AcCsS2 [P6_3/mmc, No. 194] / SevenNet-l3i5+D3(BJ) (machine-learned potential) / volume 33 Å^3/atom
Zn3Al3SbAs2Se3 [Cm] / PBEsol+D3 / volume 23 Å^3/atom
HfS6TiZr [Cm, No. 8], +2.4% uniaxial strain along [010] / rVV10 / theoretical band gap 0.4 eV
Ag5F8La [I-4m2, No. 119] / DFT (PBEsol) / volume 15 Å^3/atom
BiCoZr [F-43m, No. 216] / DFT (r2SCAN) / cell length a 6.184 Å / mass density 10.09 g/cm^3 / mean distance to the closest neighbouring atom 2.678 Å / mean separation ⟨d⟩ between bismuth and its 4 closest neighbors 2.678 Å [lab value: a = 6.174 Å (polycrystal, X-ray diffraction)]
Pd2Ti [Fmmm, No. 69] / DFT (r2SCAN) / near-Fermi-level density of states (DOS, window half-width ≈ 0.4 eV) 0.588 states/eV per atom / highest phonon frequency at q = 0 for the cell used in the calculation 255.7 cm⁻¹
HfWPtS6 [P3m1] / rVV10 (remark: without LO-TO splitting) / ω_max(Γ) 337 cm⁻¹
P2PbZn [I-42d, No. 122] / DFT (PBEsol) / lowest optical phonon frequency at Γ (imaginary shown as negative) 58.42 cm⁻¹ / directionally averaged lattice thermal conductivity κL at 300 K 17.72 W/(m·K) / κph(300 K) perpendicular to the c axis 17.97 W/(m·K) / c-axis component of the lattice thermal conductivity tensor at 300 K 17.22 W/(m·K) / directionally averaged lattice thermal conductivity at 300 K without isotope scattering 18.27 W/(m·K)
ordered Mg0.5Zn0.5Te [I-42d, No. 122] / HISS / volume 31 Å^3/atom
CuRuY [Imma, No. 74], -1% biaxial strain in the (001) plane / DFT (PBEsol) / lowest optical phonon frequency at Γ (imaginary shown as negative) 122.3 cm⁻¹
Sr2Pb [Fm-3m] / DFT (r2SCAN) (remark: doubtful) / electron effective mass m* 0.51 m₀
ordered Zr0.5Ti0.5Si [Pmc2_1, No. 26] / DFT (r2SCAN) / volume 16 Å^3/atom
AlNi3Zn3 [R-3m, No. 166] / HISS / volume 13 Å^3/atom
Ge2Si [C222_1, No. 20] / GFN1-xTB (tight binding) / mixing energy relative to Ge and Si in the P43212 structure -43.76 meV per atom
Mo2O8Zr [Pmn2_1, No. 31], +2% uniaxial strain along [010], other dimensions held / DFT (PBEsol) / total (electronic + ionic) dielectric constant 12
In4LaO12Y3 [Pm, No. 6] / DFT (LDA) (remark: doubtful: it includes the strain energy of another functional's geometry) / mixing energy relative to LaInO3 and YInO3 in the Pnma structure 6.381 meV per atom
CGa4O4 [I-4, No. 82], +1% uniaxial strain along [110] / DFT (r2SCAN) / volume 13 Å^3/atom
AsNaS2 [C2/c, No. 15] / LDA (VWN) / theoretical lowest direct bandgap 1.161 eV [lab value: AsNaS2 (P21/c): band gap = 2.23 eV]
S4ScY [P-1, No. 2] / PET-OMat-S (machine-learned potential) / mixing energy relative to YS2 and ScS2 in the C2/m structure 11.30 meV per atom
AuNaSe2Sr [P2/c, No. 13] / hybrid DFT (HSE06) / theoretical band gap 3.0 eV
RhSiSr [P4/nmm, No. 129] / DFT (PBEsol) / enthalpy of formation -0.8 eV per atom
Rb2PdH2 [I4/mmm] / hybrid DFT (HSE06) / theoretical band gap 1.8 eV
BeZnSe2 [Pmc21] / hybrid DFT (HSE06) / volume 20 Å^3/atom
Cd2SeTe2Zn [I-4m2, No. 119], on the lattice of Hg2ZnSeTe2 / hybrid DFT (HSE06) / theoretical band gap 1.5 eV
Cd2Pb2STe3 [P3m1, No. 156] / vdW-DF3-opt1 (remark: doubtful) / electron effective mass m* 0.48 m₀
InMg4Pd3 [P4/mmm, No. 123], on the lattice of Mg4Ag3In / DFT (r2SCAN) / theoretical band gap 0.0 eV
zinc-blende CdS [F-43m], +1.6% uniaxial strain along [111] / hybrid DFT (HSE06) / theoretical band gap 1.8 eV [lab value: unstrained CdS (sphalerite, F-43m): band gap = 2.42 eV (298 K)]
Al5BN6 [P31m, No. 157], +3% uniaxial strain along [0001] / DFT (PBEsol) / strain energy per atom 9.395 meV per atom / σ (uniaxial, tension positive) 10.75 GPa
CdGaPt2 [P4/mmm, No. 123] / DFT (PBEsol) / lowest optical phonon frequency at Γ (imaginary shown as negative) 59.82 cm⁻¹ / phonon contribution to the basal-plane electrical resistivity at 300 K 7.176 μΩ·cm / ρph(300 K) along c 5.376 μΩ·cm / electron-phonon interaction constant lambda 0.264 / electron mean free path at 300 K 23.45 nm
AgCl7Cs2 [I4/mmm, No. 139] / DFT (r2SCAN) / theoretical lowest direct bandgap 1.071 eV
NiPdIn4 [P4/mmm] / DFT (r2SCAN) / enthalpy of formation -0.3 eV per atom
Ga5P2As3 [I-4m2] / hybrid DFT (HSE06) / theoretical band gap 1.9 eV [lab value: GaAs0.6P0.4 (alloy, F-43m): band gap = 1.91 eV (300 K)]